Crystal  Symmetry  System  measured  Theory  Remark  Result
tin sulfide (SnS2)  #122  -  SnS2 (CdI2 type, P-3m1): smallest direct gap 2.88 eV (single crystal, forbidden direct transitions, optical absorption)  PBE0@PBE  -  theoretical smallest valence-to-conduction band gap at the same k-point 3.464 eV
ordered MoS0.5SeTe0.5  #6  uniaxially strained by -2% along [010]  -  r2SCAN+D3(BJ)  -  cell length a 5.771 Å; cell length b 3.257 Å; c 13.24 Å; density 6.800 g/cm3; average nearest-neighbor distance ⟨d_NN⟩ 2.511 Å; shortest S–neighbor distance in the first coordination shell 2.410 Å
2H-BaCoO3  -  (0001)-plane biaxial strain: +1%  unstrained BaCoO3 (P-6m2): volume 13.11 Å³/atom (diffraction)  PBEsol  -  cell volume per atom 13.1 Å^3/atom
4H-Ag  P63/mmc  started as P63/mmc  -  PBEsol  doubtful  average Fermi velocity 13.53 10⁵ m/s; total energy with respect to the face-centered cubic phase 0.090 meV atom⁻¹
LiInSe2  P3m1  -  -  MACE-MPA-0 (machine-learned potential)  -  bulk modulus B_0 29 GPa
Zr2HfGeO8  #8  lattice fixed to that of Zr2TiGeO8  -  GLLB-SC  doubtful  hole effective mass (harmonic mean over directions) 5.583 m₀
D023 ZrAl3  I4/mmm  +2% biaxial strain in the (001) plane  unstrained ZrAl3 (I4/mmm): volume 17.26 Å³/atom (diffraction)  PBEsol  -  cell volume per atom 17.6 Å^3/atom
cesium sodium gallium fluoride (Cs2NaGaF6)  #225  -  -  HSE06  -  theoretical smallest valence-to-conduction band gap at the same k-point 8.006 eV